CsCuBr3 (cesium copper bromide) in I4/mmm, no. 139, (100)-oriented surface, 11.0 Å thick film by DFT-LDA → computed Eg 0.0 eV [experiment: bulk CsCuBr3 (orthorhombic, face-sharing octahedral dimers, C2221): band gap = 1.8 eV (powder, 300 K, diffuse reflectance UV-Vis)]
intermetallic Zr5Sc3Pb8 in Cm, no. 8 by MS-B86bl → computed Eg 0.0 eV
ZrTiMo2C4 (zirconium titanium molybdenum carbide) in C2/m, no. 12, (010)-oriented surface, 7.7 Å thick film by DFT (PBEsol) → computed Eg 0.0 eV
WO2 (tungsten oxide) in Pbcn, no. 60 by HSEsol → computed Eg 0.0 eV
LiNbO3-type LiO3U(11-20), 8.1 Å thick film by DFT (PBEsol) (remark: doubtful: the gap is so narrow that the bands may be crossed or inverted) → computed Eg 0.1 eV
LiNbO3-type MgO3Ti by r²SCAN+D3(BJ) → computed Eg 3.9 eV [experiment: MgO3Ti (R-3): band gap = 3.7 eV (298 K)]
RaS2 (radium sulfide) in C2/c, no. 15, (010)-oriented surface, 9.6 Å thick film by HSE12s → computed Eg 2.8 eV
intermetallic PtSn2(010) in P2_1/c, no. 14, 6.6 Å thick film by r²SCAN+SOC → computed Eg 0.0 eV